Compound	Symmetry	expt.	Theory	Remark	Enthalpy of formation [eV atom⁻¹]
Ni2CuSi	I4/mmm	-	vdW-DF-cx	doubtful: it includes the strain energy of another functional's geometry	-0.36
Ca₂MgS₃	Immm, no. 71	-	r2SCAN	-	-2.16
AlIn₃As₃Sb	R3m, no. 160	-	HSE06	-	-0.33
Ni2CuAl	Pmmm	Ni2CuAl (alloy, Pm-3m): formation enthalpy -155.6 kJ/mol (high-temperature direct reaction calorimetry)	PBEsol	-	-0.37
cubic magnesium fluorozirconate	-	-	HSE06	-	-3.89
trilithium arsenide	Fm3̄m, no. 225	Li3As (P63/mmc): formation enthalpy -0.881 eV/atom	r2SCAN	-	-0.78
Mg6La4CdAg	Fmm2	-	HSE06	-	-0.19
In₄P₂AsSb	P4̄m2, no. 115	-	r²SCAN+D4	doubtful: it includes the strain energy of another functional's geometry	-0.29